At the r2SCAN level, the (321) surface of Sc4P3 in I-43d shows a surface energy of 1.38 J/m².

At the r²SCAN+rVV10 level, the (101) surface of Pd2SeO6Te in Pm (remark: may be polar) shows a surface energy of 0.77 J/m².

At the r2SCAN level, Ce2Co3Ga in P63/mmc shows a formation energy of -0.18 eV per atom.

At the r2SCAN level, FeTiSb in Pnma shows a volume of 17.1 Å³ per atom.

According to r2SCAN, Ca2Fe9Al8 in R-3m has a calculated band gap of 0.00 eV.

According to r2SCAN, Tm4Rh7Ge6 in Im-3m (remark: 4f moments left out) has a net magnetic moment of 0.00 μB per atom.

According to r2SCAN, Ag3AsO4 (silver(I) arsenate) in I-42m has a formation energy of -0.71 eV per atom. In the lab, Ag3AsO4 (P-43n) shows a formation enthalpy of -634 kJ/mol (powder, 298 K, tabulated standard enthalpy).

At the r2SCAN level, the (111) surface of Ca2HgO2(O2) in C2/m shows an ionization potential of 4.81 eV.

At the HSEsol level, Pb26BaSe27 in Fm-3m shows a formation energy of -0.66 eV per atom.

At the r2SCAN level, GaFe2B2H in Cmmm shows a density of 6.89 g/cm³, an energy above competing phases of 234 meV/atom, a cohesive energy of 4.43 eV/atom and a states at Fermi level of 0.33 per eV per atom.

According to r2SCAN, the (100) surface of monoclinic ScOF in P21/c has an ionization potential of 7.67 eV.

According to r²SCAN+rVV10, the (001) surface of GaTi2VO8 in Cmce (against: Si) has a semilocal ionisation energy of 7.61 eV and a semilocal electron affinity of 6.24 eV.